According to HSE06, magnesium telluride (MgTe) in F-43m has a calculated direct band gap of 3.258 eV and a median optical transition energy of 5.906 eV. In experiments on it, the band gap is 3.67 eV (2 K).
At the PBEsol level, SbGaCl6 in R-3 shows a calculated direct band gap of 2.194 eV.
According to HSE06, chalcopyrite CuBS2 has a calculated direct band gap of 2.769 eV. Experimentally, it has a band gap of 3.61 eV (powder, UV-Vis diffuse reflectance).
At the mTASK level, lead tellurite (PbTeO3) in P21/c shows a calculated direct band gap of 4.367 eV.
According to WC, AlIn4P3Sb2 in I-4m2 (remark: doubtful: the gap is so narrow that the bands may be crossed or inverted) has a calculated direct band gap of 0.088 eV.
At the HSE06 level, calcium pyroniobate (Ca2Nb2O7) in C2/m shows a calculated direct band gap of 5.803 eV.
At the HSE06 level, Rb2ZnGeSe4 in P4/nbm shows a calculated direct band gap of 2.506 eV.
At the GW (G0W0@PBEsol) level, InLaS2 in R-3m shows a calculated direct band gap of 2.670 eV.
According to HSE06, Cd4In2AsPN8 in Pm (on the lattice of Zn4In2AsPN8) has a calculated direct band gap of 2.116 eV.
At the rev-vdW-DF2 level, BiSc5Se6Te3 in P3m1 shows a calculated direct band gap of 0.890 eV.
According to HSE06, Rh4Ti4Sb3As in P-43m has a calculated direct band gap of 1.553 eV and a median optical transition energy of 4.133 eV.
At the r2SCANh level, Al3GaInSb5 in Cm shows a calculated direct band gap of 1.509 eV.
According to r2SCAN, Ba2Bi2O5 in P21/c has a calculated direct band gap of 2.391 eV.
At the HSE06 level, stannite copper cadmium germanium selenide (+2.4% uniaxial strain along [110]) shows a calculated direct band gap of 0.778 eV. In experiments on unstrained Cu2CdGeSe4 (I-42m), the band gap is 1.29 eV (300 K).
At the vdW-DF3-opt1 level, Cd4BeS5 in I-4 (+1.5% biaxial strain in the (001) plane) shows a calculated direct band gap of 1.331 eV.
At the B3LYP level, Sn2STe in Amm2 shows a calculated direct band gap of 1.252 eV.
At the r2SCAN+D3(BJ) level, C5H5BrNO4Re in P-1 (at 1 GPa) shows a calculated direct band gap of 3.382 eV.
At the HSE06 level, SnPb4STe4 in I4/mmm (-2.4% uniaxial strain along [001]) shows a calculated direct band gap of 0.602 eV.
According to r2SCAN+D3(BJ), C6F15P in R-3 (at 4.5 GPa) has a calculated direct band gap of 5.066 eV.
According to HSE06, Mg2SSe in I41/amd has a calculated direct band gap of 3.193 eV.
According to PBEsol, Zn2PbTl2S4 in C2/m has a calculated direct band gap of 1.394 eV.
At the HSE06 level, AuCa2O2Cl in R-3m (-1% biaxial strain in the (0001) plane) shows a calculated direct band gap of 4.018 eV, an E_strain of 1.562 meV/atom and a half-trace of the in-plane stress tensor (compression negative) of -1.326 GPa.
According to HSE06, K2In2S3Te in C2 (+1% biaxial strain in the (010) plane) has a calculated direct band gap of 2.778 eV, an E_strain of 0.726 meV/atom and a half-trace of the in-plane stress tensor (compression negative) of 0.386 GPa.
According to rVV10, Ba2Ge2AsP3 in C2 has a calculated direct band gap of 0.838 eV.
At the HISS+SOC level, CuLuO2 in R-3m shows a calculated direct band gap of 4.659 eV.
At the PBEsol level, tetragonal zircon BiVO4 in I41/amd (+2.25% uniaxial strain along [001]) shows a calculated direct band gap of 2.553 eV.
At the SCAN+rVV10 level, cubic silver tantalate (on the lattice of KTaO3) shows a calculated direct band gap of 2.524 eV.
At the LDA level, β-krypton difluoride (at 3 GPa) shows a calculated direct band gap of 3.039 eV.
According to BLYP, LiNa4I5 in R-3m (-1% biaxial strain in the (11-20) plane) has a calculated direct band gap of 3.998 eV.
At the r2SCAN0 level, MgPb5Se3Te3 in P3m1 shows a calculated direct band gap of 1.865 eV.
According to DD-r2SCANH, Tl2NaKCl8 in I-4 (-1% uniaxial strain along [100]) has a calculated direct band gap of 4.853 eV.
According to r2SCAN, PdSi3P4 in I-42m has a calculated direct band gap of 0.830 eV.